Relaxed structures from a DFT study of interstitial C in Te (P3121)

They can include metastable forms and reference structures, such as a clean host or a free molecule. Learned potentials proposed many of the starting structures, and made any amorphous part.

A periodic cell (CTe54), relaxed in r2SCAN+rVV10 with forces of up to 0.18 eV/Å left:
55
Lattice="-13.4167 0 0 -6.7084 -11.6192 0 -6.7084 3.8731 11.8911" pbc="T T T"
Te -9.517 -8.751 0.037
Te -11.786 -4.962 0.015
Te -13.955 -1.143 0.039
Te -9.553 -1.116 0.029
Te -18.482 -8.876 0.069
Te -14.072 -8.864 0.096
Te -7.275 -4.897 0.065
Te -16.279 -5.039 0.235
Te -12.265 -7.707 1.976
Te -7.702 -7.671 2.02
Te -10.019 -3.893 1.972
Te -7.793 -0.07 2.004
Te -12.156 0.02 2.04
Te -3.181 0.096 1.954
Te -16.637 -7.836 2.059
Te -14.401 -3.835 2.056
Te -5.501 -3.79 2.051
Te -11.902 -2.945 3.897
Te -7.3 -2.761 3.949
Te -9.602 0.849 3.941
Te -4.896 1.158 3.908
Te -18.429 -6.683 3.981
Te -14.005 -6.611 3.966
Te -9.468 -6.623 3.964
Te -16.164 -2.716 4.018
Te -13.923 1.101 3.965
Te -9.971 -1.52 5.712
Te -14.088 -8.768 5.946
Te -18.074 -0.975 5.864
Te -22.87 -8.716 5.976
Te -18.459 -8.747 6.004
Te -11.937 -5.186 6.013
Te -20.7 -4.855 5.999
Te -16.312 -4.865 6.049
Te -13.973 -1.029 5.988
Te -7.727 -0.118 7.093
Te -10.107 -3.941 7.925
Te -12.239 -7.742 7.953
Te -21.118 -7.632 7.973
Te -16.729 -7.626 8.011
Te -14.474 -3.841 7.99
Te -19.063 -3.637 7.961
Te -12.2 0.028 7.966
Te -16.493 0.111 7.975
C -8.169 -0.622 9.013
Te -18.382 1.062 9.836
Te -13.961 -6.729 9.944
Te -22.9 -6.617 9.903
Te -11.777 -2.876 9.945
Te -16.205 -2.75 9.934
Te -20.988 -2.531 9.86
Te -13.915 1.115 9.927
Te -18.505 -6.552 9.95
Te -9.26 0.762 10.072
Te -11.689 2.89 11.886

A periodic cell (CTe117), relaxed in r2SCAN+rVV10:
118
Lattice="11.1806 11.6192 5.9455 -11.1806 11.6192 -5.9455 -6.7084 11.6192 11.8911" pbc="T T T"
Te -9.958 11.616 -3.984
Te -5.141 8.79 -1.968
Te -7.273 12.684 -2.016
Te -9.543 16.523 -1.993
Te -5.062 16.525 -2.002
Te -5.086 6.692 -0.016
Te -7.31 10.627 -0.002
Te -9.526 14.444 -0.003
Te -0.549 14.449 0.022
Te -5.078 14.477 0.015
Te -11.774 18.235 0.011
Te -7.286 18.322 0.007
Te -2.8 18.287 -0.016
Te -0.552 22.173 -0.014
Te -0.56 6.682 0.083
Te -2.929 10.424 0.37
Te 3.389 11.571 1.926
Te -3.209 23.179 1.902
Te -1.063 3.737 2
Te 3.427 3.88 1.965
Te -3.244 7.596 2.001
Te 1.183 7.721 2.002
Te -5.591 11.65 2.043
Te -12.243 15.417 1.986
Te -7.758 15.486 1.992
Te -3.3 15.492 2.002
Te 1.197 15.536 2.03
Te -14.463 19.318 1.95
Te -9.992 19.32 1.963
Te -5.477 19.336 1.976
Te -1.013 19.315 1.952
Te 3.428 19.354 1.954
Te -1.021 11.593 2.157
Te 6.083 12.607 3.935
Te 1.636 12.653 3.927
Te 3.871 16.562 3.94
Te -11.832 20.345 3.915
Te -7.307 20.427 3.897
Te -2.796 20.41 3.945
Te 1.639 20.416 3.94
Te -4.968 24.224 3.89
Te -0.582 24.261 3.941
Te -2.821 4.806 3.967
Te -5.052 8.742 3.951
Te -0.611 8.711 4.003
Te 3.906 8.764 3.963
Te -7.379 12.701 4.008
Te -9.556 16.519 3.967
Te -5.079 16.549 3.974
Te -0.613 16.562 3.992
Te -2.865 12.666 4.053
Te -9.63 22.049 5.672
Te -4.856 22.133 5.823
Te 6.134 10.528 5.921
Te -7.325 10.576 5.946
Te 1.636 10.561 5.905
Te 8.338 14.405 5.947
Te 3.875 14.488 5.912
Te -11.837 18.25 5.933
Te 1.635 18.353 5.927
Te -13.995 22.21 5.918
Te -0.556 22.178 5.947
Te -7.323 26.239 5.85
Te -2.872 10.553 5.977
Te -9.563 14.458 5.972
Te -5.095 14.475 5.966
Te -0.597 14.458 5.963
Te -7.353 18.423 5.966
Te -2.891 18.368 5.985
Te -2.832 25.976 5.966
Te -7.7 23.346 7.381
Te 3.444 11.615 7.844
Te -5.55 11.613 7.924
Te -1.071 11.605 7.913
Te 1.187 15.498 7.927
Te 5.676 15.486 7.88
Te -10.096 19.351 7.897
Te -1.074 19.359 7.934
Te 3.417 19.423 7.891
Te -12.217 23.22 7.897
Te -3.226 23.193 7.911
Te 1.186 23.241 7.939
Te -10.006 27.082 7.922
Te -5.536 27.115 7.891
Te -7.785 15.499 7.953
Te -3.346 15.534 7.954
Te -5.817 19.598 8.003
C -8.483 22.562 9.103
Te 1.622 12.62 9.786
Te 3.907 16.652 9.804
Te -5.082 24.239 9.843
Te -7.325 12.657 9.91
Te -2.845 12.676 9.883
Te -9.566 16.532 9.927
Te -0.61 16.536 9.905
Te -5.151 16.602 9.944
Te -2.853 20.398 9.909
Te 1.633 20.405 9.901
Te -7.838 20.678 9.92
Te -0.613 24.248 9.92
Te -7.312 28.129 9.904
Te -2.863 28.109 9.886
Te -5.05 32.014 9.887
Te -9.402 24.014 10.224
Te -5.073 14.489 11.875
Te -0.59 14.451 11.879
Te -2.837 18.33 11.894
Te 1.642 18.304 11.869
Te 6.112 18.29 11.863
Te -5.157 22.199 11.852
Te -0.613 22.156 11.895
Te -2.873 26.045 11.88
Te -5.047 29.932 11.867
Te 3.439 19.319 13.847
Te -1.07 27.083 13.848
Te -1.027 19.335 13.87
Te 1.176 23.197 13.863
Te 1.667 20.358 15.836

A periodic cell (CTe54, charge -2), relaxed in r2SCAN+rVV10 with forces of up to 0.11 eV/Å left:
55
Lattice="-13.4167 0 0 -6.7084 -11.6192 0 -6.7084 3.8731 11.8911" pbc="T T T"
Te -18.494 -8.861 0.036
Te -9.525 -8.745 0.021
Te -9.568 -1.214 0.036
Te -14.156 -8.971 0.055
Te -7.25 -4.879 0.089
Te -16.399 -4.974 0.257
Te -12.354 -7.731 1.929
Te -3.159 0.048 1.932
Te -16.65 -7.851 2.02
Te -7.72 -7.674 2.027
Te -14.429 -3.883 2.03
Te -10.031 -3.939 2.008
Te -12.215 -0.067 1.98
Te -7.821 -0.149 2.02
Te -5.479 -3.741 2.129
Te -14.073 -6.614 3.893
Te -11.945 -2.931 3.919
Te -7.416 -2.708 3.934
Te -9.58 0.914 3.933
Te -4.886 1.089 3.889
Te -18.449 -6.741 3.98
Te -9.508 -6.627 3.954
Te -16.245 -2.687 4.011
Te -13.925 1.002 3.964
Te -9.798 -1.307 5.83
Te -18.123 -1.05 5.793
Te -14.087 -8.703 5.904
Te -18.45 -8.822 6.004
Te -22.889 -8.747 5.976
Te -11.89 -5.026 5.96
Te -16.343 -4.822 6.015
Te -7.34 -4.812 6.017
Te -13.963 -1.094 5.955
Te -7.592 -0.012 7.277
Te -12.236 -7.692 7.923
Te -21.133 -7.65 7.967
Te -16.707 -7.619 7.975
Te -14.454 -3.825 7.963
Te -9.986 -3.848 7.971
Te -19.155 -3.588 8.025
Te -12.018 0.031 8.032
Te -16.389 0.079 7.961
C -7.97 -0.486 9.192
Te -18.253 1.01 9.816
Te -22.88 -6.657 9.915
Te -13.983 -6.737 9.904
Te -18.489 -6.619 9.929
Te -11.777 -2.854 9.935
Te -16.184 -2.748 9.937
Te -20.996 -2.438 9.948
Te -13.851 1.06 9.928
Te -9.393 0.772 10.018
Te -18.505 -1.131 11.881
Te -20.718 2.696 11.885
Te -11.719 2.848 11.879

A periodic cell (CTe117, charge -2), relaxed in r2SCAN+rVV10:
118
Lattice="11.1806 11.6192 5.9455 -11.1806 11.6192 -5.9455 -6.7084 11.6192 11.8911" pbc="T T T"
Te -9.941 11.616 -3.985
Te -5.094 8.77 -1.961
Te -7.249 12.663 -2.009
Te -5.09 16.515 -1.988
Te -9.545 16.552 -1.99
Te -5.092 6.646 -0.018
Te -0.655 6.587 0.046
Te -7.323 10.622 0.007
Te -5.115 14.449 0
Te -0.69 14.363 -0.043
Te -9.535 14.486 0.009
Te -11.805 18.222 0
Te -7.29 18.349 0.04
Te -2.838 18.291 -0.01
Te -0.547 22.158 0
Te -2.989 10.475 0.263
Te -14.461 19.286 1.938
Te -1.004 19.277 1.935
Te 3.466 19.337 1.936
Te -3.196 23.164 1.912
Te -1.08 3.681 2.041
Te 3.43 3.892 1.978
Te -3.22 7.57 1.952
Te 1.105 7.701 1.951
Te 3.396 11.581 1.979
Te -5.584 11.659 2.043
Te -12.251 15.422 2.012
Te -7.779 15.515 2.008
Te -3.311 15.484 1.973
Te 1.138 15.468 1.968
Te -10.048 19.309 1.976
Te -5.517 19.388 2.026
Te -1.098 11.596 2.089
Te -5.031 8.726 3.924
Te 1.609 12.678 3.935
Te 3.843 16.542 3.945
Te -11.896 20.299 3.948
Te 1.658 20.425 3.92
Te -4.943 24.163 3.927
Te -0.575 24.293 3.936
Te -2.846 4.793 3.986
Te -0.647 8.696 3.968
Te 3.885 8.781 3.974
Te 6.104 12.635 3.963
Te -7.354 12.718 4.023
Te -2.888 12.677 4.039
Te -0.608 16.544 3.952
Te -9.569 16.553 3.992
Te -5.058 16.564 3.967
Te -2.74 20.416 3.957
Te -7.359 20.474 3.957
Te -9.74 22.195 5.713
Te -4.658 22.071 5.844
Te 6.133 10.536 5.931
Te 1.603 10.573 5.911
Te 3.848 14.48 5.926
Te -11.804 18.28 5.94
Te 1.644 18.377 5.921
Te -14.029 22.188 5.942
Te -7.382 26.177 5.889
Te -7.313 10.596 5.968
Te -2.899 10.551 5.969
Te 8.317 14.375 5.977
Te -9.556 14.481 5.993
Te -5.066 14.512 5.987
Te -0.593 14.479 5.959
Te -2.854 18.364 6.01
Te -7.339 18.469 6
Te -0.463 22.207 5.957
Te -2.833 25.965 5.983
Te -7.554 23.294 7.308
Te -5.533 11.619 7.949
Te -1.104 11.593 7.926
Te 3.37 11.621 7.869
Te 1.185 15.549 7.916
Te 5.635 15.458 7.932
Te 3.43 19.448 7.893
Te -12.151 23.218 7.911
Te -3.033 23.181 7.919
Te -10.01 27.121 7.924
Te -5.565 27.095 7.911
Te -7.773 15.511 7.977
Te -3.341 15.574 7.984
Te -9.973 19.409 7.979
Te -1.036 19.355 7.955
Te -5.774 19.629 8.041
Te 1.258 23.286 7.967
C -8.074 22.767 9.177
Te 1.548 12.705 9.786
Te 3.858 16.626 9.842
Te -4.936 24.202 9.834
Te -7.315 12.652 9.93
Te -2.864 12.655 9.911
Te -0.622 16.566 9.911
Te -2.809 20.401 9.932
Te 1.659 20.441 9.899
Te -7.673 20.832 9.925
Te -0.568 24.276 9.941
Te -7.356 28.088 9.907
Te -2.894 28.074 9.899
Te -5.066 31.947 9.878
Te -9.548 16.534 9.964
Te -5.195 16.633 9.998
Te -9.491 24.006 10.051
Te 6.089 18.277 11.84
Te -5.104 22.185 11.844
Te -5.083 14.494 11.901
Te -0.602 14.467 11.878
Te -2.851 18.325 11.911
Te 1.646 18.344 11.875
Te -0.593 22.175 11.925
Te -2.892 25.991 11.885
Te -5.032 29.874 11.858
Te -1.045 19.347 13.887
Te 3.459 19.337 13.858
Te 1.194 23.222 13.891
Te -1.094 27.079 13.864
Te 1.67 20.365 15.842

A periodic cell (CTe54, charge +1, atomic moments summing to 0.6 μB), relaxed in r2SCAN+rVV10 with forces of up to 0.16 eV/Å left:
55
Lattice="-13.4167 0 0 -6.7084 -11.6192 0 -6.7084 3.8731 11.8911" pbc="T T T"
Te -9.532 -8.76 0.042
Te -7.302 -4.906 0.046
Te -13.963 -1.119 0.021
Te -9.546 -1.102 0.005
Te -18.492 -8.878 0.067
Te -14.071 -8.83 0.135
Te -16.254 -5.066 0.263
Te -12.255 -7.707 1.983
Te -7.712 -7.687 2.015
Te -9.976 -3.885 1.981
Te -5.505 -3.821 2.019
Te -7.762 -0.063 1.98
Te -12.177 0.012 2.028
Te -3.209 0.056 1.954
Te -16.681 -7.83 2.078
Te -14.412 -3.834 2.081
Te -11.862 -2.915 3.898
Te -7.29 -2.773 3.93
Te -9.601 0.892 3.91
Te -4.927 1.104 3.912
Te -18.465 -6.665 3.99
Te -9.47 -6.654 3.967
Te -13.991 -6.601 3.963
Te -16.222 -2.724 4.036
Te -13.946 1.097 3.961
Te -9.883 -1.43 5.673
Te -18.144 -1.044 5.87
Te -22.887 -8.75 5.976
Te -18.473 -8.744 5.997
Te -14.041 -8.688 5.959
Te -11.877 -5.096 6.011
Te -20.714 -4.867 5.982
Te -13.98 -1.024 5.983
Te -16.333 -4.858 6.061
Te -7.687 -0.079 7.156
Te -10.089 -3.897 7.941
Te -19.017 -3.679 7.914
Te -21.128 -7.662 7.963
Te -12.206 -7.697 7.965
Te -16.743 -7.639 8.005
Te -14.476 -3.834 7.997
Te -12.216 0.024 7.956
Te -16.516 0.079 7.974
C -8.142 -0.653 9.054
Te -18.392 1.062 9.837
Te -22.918 -6.654 9.903
Te -13.96 -6.698 9.944
Te -18.504 -6.577 9.935
Te -16.223 -2.764 9.938
Te -20.899 -2.546 9.893
Te -13.949 1.097 9.905
Te -11.785 -2.868 9.955
Te -9.279 0.712 10.086
Te -18.468 -1.034 11.889
Te -11.709 2.867 11.878

A periodic cell (CTe117, charge +1, atomic moments summing to 0.6 μB), relaxed in r2SCAN+rVV10 with forces of up to 0.11 eV/Å left:
118
Lattice="11.1806 11.6192 5.9455 -11.1806 11.6192 -5.9455 -6.7084 11.6192 11.8911" pbc="T T T"
Te -9.954 11.608 -3.979
Te -5.146 8.779 -1.965
Te -7.283 12.648 -1.997
Te -9.528 16.52 -1.974
Te -5.056 16.486 -1.993
Te -5.091 6.679 -0.007
Te -7.309 10.583 0.013
Te -9.514 14.429 0.021
Te -5.056 14.424 0.008
Te -0.556 14.456 0.014
Te -11.773 18.242 0.026
Te -7.275 18.33 0.026
Te -2.808 18.277 -0.019
Te -0.553 22.164 -0.012
Te -0.601 6.592 0.187
Te -2.915 10.405 0.355
Te -14.48 19.315 1.938
Te -1.008 19.3 1.942
Te -3.181 23.191 1.91
Te -1.03 3.774 2.004
Te 3.435 3.869 1.985
Te -3.263 7.601 2.021
Te 1.161 7.693 2.042
Te -5.574 11.631 2.047
Te 3.411 11.592 1.951
Te -12.211 15.441 1.998
Te -7.738 15.481 2.001
Te -3.275 15.469 1.987
Te 1.183 15.523 2.017
Te -9.981 19.324 1.97
Te -5.445 19.353 1.985
Te 3.421 19.357 1.955
Te -1.02 11.595 2.143
Te 1.624 12.658 3.932
Te 3.861 16.572 3.946
Te -11.863 20.336 3.907
Te -7.287 20.413 3.894
Te -2.758 20.398 3.949
Te 1.642 20.411 3.948
Te -4.932 24.225 3.905
Te -0.558 24.273 3.946
Te -2.821 4.829 3.979
Te -5.077 8.741 3.957
Te -0.629 8.719 4.022
Te 3.894 8.773 3.977
Te 6.125 12.628 3.955
Te -7.358 12.697 4.011
Te -2.868 12.665 4.032
Te -9.524 16.517 3.976
Te -5.045 16.526 3.964
Te -0.616 16.562 3.986
Te -9.764 21.949 5.624
Te -4.769 22.148 5.829
Te 1.62 10.562 5.907
Te 6.152 10.55 5.934
Te 8.342 14.409 5.942
Te 3.871 14.495 5.92
Te 1.641 18.341 5.933
Te -14.045 22.181 5.913
Te -7.322 26.178 5.876
Te -2.903 10.54 5.958
Te -9.534 14.452 5.982
Te -5.076 14.462 5.964
Te -0.6 14.464 5.964
Te -11.836 18.233 5.954
Te -7.344 18.418 5.964
Te -2.876 18.361 5.996
Te -0.531 22.19 5.972
Te -2.797 25.992 5.98
Te -7.71 23.192 7.293
Te -5.539 11.611 7.929
Te -1.097 11.589 7.899
Te 3.411 11.609 7.862
Te 1.185 15.491 7.943
Te 5.667 15.484 7.895
Te -10.102 19.355 7.899
Te 3.426 19.393 7.909
Te -12.255 23.191 7.896
Te -3.147 23.216 7.921
Te -10.011 27.051 7.926
Te -5.544 27.103 7.897
Te -7.754 15.498 7.96
Te -3.311 15.518 7.953
Te -1.053 19.356 7.951
Te -5.823 19.622 8.003
Te 1.228 23.232 7.956
C -8.378 22.503 9.104
Te 1.574 12.569 9.803
Te 3.891 16.613 9.832
Te -5.039 24.242 9.829
Te -7.309 12.653 9.916
Te -2.856 12.656 9.885
Te -9.545 16.52 9.935
Te -0.608 16.52 9.92
Te -5.103 16.561 9.941
Te -2.829 20.395 9.927
Te 1.638 20.386 9.916
Te -0.574 24.258 9.934
Te -7.317 28.135 9.9
Te -2.841 28.126 9.892
Te -5.059 32.015 9.877
Te -7.735 20.658 9.971
Te -9.421 23.925 10.16
Te -0.611 14.426 11.893
Te -5.058 14.464 11.886
Te -2.84 18.326 11.908
Te 1.625 18.281 11.879
Te 6.098 18.273 11.857
Te -5.101 22.234 11.852
Te -0.595 22.165 11.915
Te 3.853 22.186 11.902
Te -2.847 26.062 11.89
Te -5.042 29.932 11.859
Te -1.043 19.346 13.88
Te 3.423 19.31 13.851
Te 1.209 23.203 13.876
Te -1.062 27.109 13.858
Te 1.666 20.362 15.84

A periodic cell (CTe54), relaxed in HSE06:
55
Lattice="-13.4167 0 0 -6.7084 -11.6192 0 -6.7084 3.8731 11.8911" pbc="T T T"
Te -18.423 -8.787 0.024
Te -9.522 -8.778 0.005
Te -7.301 -4.962 0.017
Te -9.544 -1.09 0.08
Te -5.174 -0.906 0.074
Te -11.731 -5.218 0.178
Te -12.298 -7.764 1.897
Te -14.564 -3.721 1.927
Te -16.662 -7.774 1.969
Te -7.762 -7.776 1.987
Te -9.965 -3.992 2.029
Te -5.566 -3.904 1.978
Te -12.276 0.015 1.961
Te -3.36 0.048 2.001
Te -7.856 -0.171 2.063
Te -18.406 -6.74 3.924
Te -13.951 -6.562 3.857
Te -7.291 -2.922 3.943
Te -16.254 -2.806 3.927
Te -13.987 1.018 3.928
Te -9.469 -6.775 3.955
Te -11.616 -2.848 4.011
Te -9.57 0.866 3.999
Te -5.049 1.047 3.966
Te -13.953 -8.525 5.88
Te -16.183 -4.922 5.91
Te -9.659 -1.206 5.949
Te -13.979 -1.074 5.915
Te -22.916 -8.813 5.982
Te -18.497 -8.742 5.972
Te -20.69 -4.966 5.97
Te -11.702 -4.937 6.005
Te -18.486 -1.04 5.956
Te -16.651 -0.107 7.793
Te -12.239 -7.626 7.92
Te -18.938 -3.902 7.889
Te -14.476 -3.865 7.888
Te -12.352 0.024 7.938
Te -8.151 0.525 7.901
Te -21.21 -7.746 7.971
Te -16.884 -7.633 7.995
Te -9.977 -3.877 7.967
C -20.231 -0.5 9.062
Te -20.546 -2.412 9.728
Te -18.647 0.611 9.747
Te -13.985 -6.617 9.863
Te -16.185 -2.873 9.856
Te -11.717 -2.864 9.91
Te -14.067 0.996 9.916
Te -22.875 -6.713 9.962
Te -18.685 -6.521 9.99
Te -9.905 1.337 10.029
Te -9.582 -0.852 11.836
Te -20.788 -5.034 11.89
Te -7.322 2.947 11.863
